With PBE+U, we obtain for Ba4FeO5 (barium iron oxide) (Cmcm, No. 63) a mass density of 5.67 g/cm³.
With DFT-HSE06, we obtain for Na2ThTeO6 (P42, No. 77) a theoretical E_gap of 4.7 eV.
Calculations on the Nb-V-Zn-Al compound Nb2V4ZnAl (P4/mmm, No. 123) with DFT-r2SCAN yield a bulk modulus of elasticity of 138 GPa, a rigidity modulus of 68 GPa and a Young's modulus of elasticity of 176 GPa.
With DFT-r2SCAN, we obtain for Cr2MoN4 (chromium molybdenum nitride) (Fd-3m, No. 227) a largest atom-resolved magnetic moment of 2.31 μB, a magnetic polarization J of 0.00 T and an E(lowest non-FM order) − E(FM) of -138.8 meV per magnetic atom.
Experimentally, La2NiMnO6 (P21/c) has a saturation moment per atom of 0.425 μB (B-site ordered monoclinic double perovskite, ceramic, 10 K, SQUID-VSM magnetometry). With B3LYP, we obtain for double perovskite La2NiMnO6 (P21/c, No. 14) a magnetic moment of 0.5 μB per atom.
With DFT-HSE06, we obtain for CaSb2O4 (C2/m, No. 12) a theoretical minimum vertical gap between the valence and conduction bands of 4.02 eV.
With DFT-r2SCAN, we obtain for K5Cu7P4 (potassium copper phosphide) (P-3m1, No. 164) an E_f of -0.3 eV/atom.
Calculations on BF3 (P3121) with DFT-HSE06 yield a theoretical E_gap of 10.6 eV.
Calculations on GdHfH4 (gadolinium hafnium hydride) (P4/mmm, No. 123) with DFT-r2SCAN yield an atomic volume of 10 Å3/atom.
With r2SCAN+rVV10, we obtain for Cs2ZrAs2 (cesium zirconium arsenide) (Ibam, No. 72) a magnetic moment of 0.0 μB per atom.
With r2SCAN+rVV10, we obtain for BaMnAsF (P4/nmm, No. 129) a theoretical minimum vertical gap between the valence and conduction bands of 1.29 eV.
With r2SCAN, harmonic, we obtain for ScIr3B (scandium iridium boride) (Pm-3m, No. 221) a minimum optical phonon frequency at q = 0 (r2SCAN, imaginary given as negative) of 100 cm⁻¹, an ω_max(Γ) (r2SCAN, no LO-TO splitting) of 630 cm⁻¹, a min. cell-doubling phonon freq. (r2SCAN, imaginary as negative) of 78 cm⁻¹, a frequency of the leading phonon instability in r²SCAN (negative, 0 if no mode is unstable) of 0 cm⁻¹, a r²SCAN maximum phonon frequency ω_max of 777 cm⁻¹ and a ⟨ω_ph⟩ (r2SCAN) of 250 cm⁻¹.
In experiments on HgGa2Te4 (I-4), the density is 6.42 g/cm³ (direct experimental density, not x-ray). With r2SCAN+rVV10, we obtain for HgGa2Te4 (C2/m) a mass density of 6.40 g/cm³, an E_compound − E_competing phases of 52 meV per atom and a crystal binding energy relative to isolated atoms of 2.70 eV/atom.
When LaNiC2 (CeNiC2 type, Amm2) is measured, the band gap is 0 eV (a metal, no gap). Calculations on LaNiC2 (Cmcm) with DFT-r2SCAN yield a theoretical E_gap of 0.0 eV.
With DFT-r2SCAN, we obtain for Pt3B2 (platinum boride) (R32, No. 155) a rigidity modulus of 41 GPa and a Young's modulus of elasticity of 115 GPa.
With r2SCAN+rVV10, we obtain for RbNa2AuSi4 (rubidium sodium gold silicide) (I4/mcm, No. 140) a magnetic moment of 0.0 μB per atom.
As measured, NaMnCrF6 (phase not stated) has a saturation moment per atom of 0.67 μB (4.2 K). With r2SCAN+U, we obtain for NaMnCrF6 (P-421m) a magnetic moment of 0.0 μB per atom.
With r2SCAN+rVV10, we obtain for BaSbBr (Pnma, No. 62) an E_f of -1.8 eV/atom.
Calculations on Fe6C (iron carbide) (C2/m, No. 12) with DFT-r2SCAN yield an atomic volume of 11 Å3/atom.
Calculations on the K-Na-Sr-Sn compound KNaSr3Sn2 (R3m, No. 160) with DFT-r2SCAN yield an E_f of -0.5 eV/atom.
Calculations on Li7Pt2As3 (lithium platinum arsenide) (P-3m1, No. 164) with DFT-r2SCAN yield a magnetic moment of 0.0 μB per atom.
Calculations on Ba2SmBiO6 (barium samarium bismuth oxide) (P21/c, No. 14) with DFT-PBE (remark: 4f moments left out) yield a magnetic moment of 0.0 μB per atom.
Calculations on CuZn2InSe4 (copper zinc indium selenide) (I-42m, No. 121) with r2SCAN with spin-orbit coupling yield a r²SCAN valence-band split-off gap Δ_so of 0.160 eV, a r2SCAN spin splitting at the valence band maximum of 1 meV, a Rashba parameter at the VBM (r2SCAN) of 0.11 eV Å, a CB-edge spin splitting Δ_c from r2SCAN of 0.000 meV and an α_R (CBM, r2SCAN) of 0.03 eV Å.
Measurements on LiPO3 (monoclinic, P2/c) find a formation enthalpy of -1254.8 kJ/mol, or -2.601 eV/atom (298 K). With DFT-HSE06, we obtain for LiPO3 (Aem2, No. 39) an E_f of -2.4 eV/atom.